First-principles data

- KLiHfTe3 (Pnma): r²SCAN volume per atom 32 Å3/atom
- ordered Ba0.5Sr1.5As (P-3m1): r²SCAN volume per atom 48 Å3/atom
- MgHSCl (Pmn21): r²SCAN volume per atom 17 Å3/atom
- CaYTl2 (Fm-3m): r²SCAN volume per atom 28 Å3/atom
- ullmannite-type BiIrTe: rev-vdW-DF2 volume per atom 24 Å3/atom
- ZrSiPo (P4/nmm): rev-vdW-DF2 volume per atom 24 Å3/atom
- K2O (P63/mmc): HSE06+D3 volume per atom 18 Å3/atom [measured: K2O (Fm-3m): volume = 22.22 Å³/atom (diffraction)]
- LuMgZn3 (I-4m2): PBE volume per atom 19 Å3/atom